Calculated properties

Task: estimate the DFT-r2SCAN result for Mn8LiGe3 (Cmcm).
Answer: maximum local magnetic moment 3.66 μ_B, magnetization 0.92 T and magnitude of the spin polarisation P at the Fermi energy 27 %

Task: estimate the DFT-r2SCAN result for Pt2MnLu2 (Cmce).
Answer: density ρ 13.23 g/cm3, energy above the convex hull of competing phases 55 meV atom⁻¹, E_coh per atom 5.70 eV atom⁻¹ and density of states at the Fermi energy 0.47 per eV per atom

Q: What does r²SCAN+U give for VF2 (Pbcn)?
A: The V/N is 12 Å3/atom.
Experiment gives VF2 (P42/mnm) a volume of 12.44 Å³/atom (diffraction).

Task: estimate the r²SCAN+U result for Na2CuFeO4 (C2/m).
Answer: E_f -1.5 eV atom⁻¹